{"formula": "GaAlNSb", "sg": "P3m1", "xc": "DFT (PBEsol)", "formation energy [eV per atom]": 0.03}
{"formula": "lithium hydride (LiH)", "sg": "Fm-3m", "xc": "r2SCAN meta-GGA", "formation energy [eV per atom]": -0.49, "expt.": "formation enthalpy = -90.54 kJ/mol (powder, 298.15 K, National Bureau of Standards evaluation of thermochemical measurements)"}
{"formula": "rutile-type ZrO2", "sg": "P42/mnm", "xc": "AM05", "remark": "doubtful: it includes the strain energy of another functional's geometry", "formation energy [eV per atom]": -3.32, "expt.": "ZrO2 (phase not stated): formation enthalpy = -1100 kJ/mol (293 K)"}
{"formula": "Mg3SiGe2N6", "sg": "P31m", "case": "P31m order with 33% unlike pairs", "xc": "PBE+D3(BJ)", "remark": "doubtful: it includes the strain energy of another functional's geometry", "formation energy [eV per atom]": -0.59}
{"formula": "NbWTi2O8", "sg": "Pm", "xc": "r2SCAN meta-GGA", "formation energy [eV per atom]": -2.83}
{"formula": "barium dititanate (BaTi2O5)", "sg": "C2", "xc": "DFT (PBE)", "formation energy [eV per atom]": -3.10}
{"formula": "NiCu", "sg": "C2/m", "xc": "MACE-MPA-0 (machine-learned potential)", "formation energy [eV per atom]": 0.03}
{"formula": "SnSi4CGe4", "sg": "Cm", "xc": "DFT (PBEsol)", "formation energy [eV per atom]": 0.20}
{"formula": "ordered Mg0.75Zn0.25O", "sg": "Pm-3m", "xc": "SevenNet-l3i5 (machine-learned potential)", "formation energy [eV per atom]": -2.35}
{"formula": "SnHfSiO6", "sg": "P2221", "case": "P2221 order with 100% unlike pairs", "xc": "revPBE", "formation energy [eV per atom]": -2.23}
{"formula": "InAuCu", "sg": "Imma", "xc": "DFT-LDA", "formation energy [eV per atom]": -0.05}
{"formula": "Li2ScTaSe4", "sg": "P2/m", "xc": "DFT (PBEsol)", "remark": "doubtful: it includes the strain energy of another functional's geometry", "formation energy [eV per atom]": -1.23}
{"formula": "La4BiSb3", "sg": "Pm-3m", "xc": "SevenNet-0 (machine-learned potential)", "formation energy [eV per atom]": -1.22}
{"formula": "ordered Cd0.875Hg0.125S", "sg": "Cm", "xc": "DFT-LDA", "remark": "doubtful: it includes the strain energy of another functional's geometry", "formation energy [eV per atom]": -0.63}
{"formula": "cubic CsPbBr3", "sg": "Pm-3m", "xc": "AM05", "remark": "doubtful: it includes the strain energy of another functional's geometry", "formation energy [eV per atom]": -1.33}
{"formula": "ordered SnS0.5Se0.5", "sg": "Amm2", "xc": "r2SCAN+rVV10", "remark": "doubtful: it includes the strain energy of another functional's geometry", "formation energy [eV per atom]": -0.48}
{"formula": "GeBi3SbTe7", "sg": "P3m1", "xc": "DFT (PBE)", "remark": "doubtful: it includes the strain energy of another functional's geometry", "formation energy [eV per atom]": -0.18}
{"formula": "Sn9C", "sg": "Cm", "xc": "r2SCAN meta-GGA", "remark": "doubtful: it includes the strain energy of another functional's geometry", "formation energy [eV per atom]": 0.30}
{"formula": "SnBiVTe4", "sg": "R3m", "xc": "DFT (PBEsol)", "remark": "doubtful: it includes the strain energy of another functional's geometry", "formation energy [eV per atom]": -0.26}
{"formula": "NbMo2WS8", "sg": "P-6m2", "xc": "PBE+D3(BJ)", "formation energy [eV per atom]": -1.02}
{"formula": "TiCr2Si6", "sg": "C222", "xc": "rSCAN", "remark": "doubtful: it includes the strain energy of another functional's geometry", "formation energy [eV per atom]": -0.27}
{"formula": "AuGaSn", "sg": "I4mm", "xc": "RPBE", "remark": "doubtful: it includes the strain energy of another functional's geometry", "formation energy [eV per atom]": 0.00}
{"formula": "CsPbBr2I", "sg": "Imma", "case": "Imma order", "xc": "PET-OMat-S (machine-learned potential)", "formation energy [eV per atom]": -1.33}
{"formula": "Cs4Sb3Br3", "sg": "Cm", "xc": "PET-OMAD-S (machine-learned potential)", "formation energy [eV per atom]": -1.01}
{"formula": "Bi2SbSe3", "sg": "P3m1", "xc": "PBE+D3(BJ)", "formation energy [eV per atom]": -0.30}
{"formula": "PbPS3", "sg": "P21/c", "xc": "PET-OMat-S (machine-learned potential)", "formation energy [eV per atom]": -0.45}
{"formula": "cubic barium fluoride", "sg": "Fm-3m", "xc": "DFT-LDA", "formation energy [eV per atom]": -4.09, "expt.": "formation enthalpy = -1207.6 kJ/mol, or -4.172 eV/atom (298 K)"}
{"formula": "GaBAs2", "sg": "R3m", "xc": "revTPSS", "remark": "doubtful: it includes the strain energy of another functional's geometry", "formation energy [eV per atom]": 0.06}
{"formula": "HgMnSSe", "sg": "Cm", "xc": "DFT (PBEsol)", "formation energy [eV per atom]": -0.26}
{"formula": "Ti3VO8", "sg": "Immm", "xc": "r2SCAN meta-GGA", "remark": "doubtful: it includes the strain energy of another functional's geometry", "formation energy [eV per atom]": -3.14}
{"formula": "ordered ZnTe0.5S0.5", "sg": "P-4m2", "xc": "PET-OMAD-S+D3(BJ) (machine-learned potential)", "formation energy [eV per atom]": -0.54}
{"formula": "Rb3MnF6", "sg": "I4/mmm", "xc": "DFT (PBEsol)", "formation energy [eV per atom]": -2.65}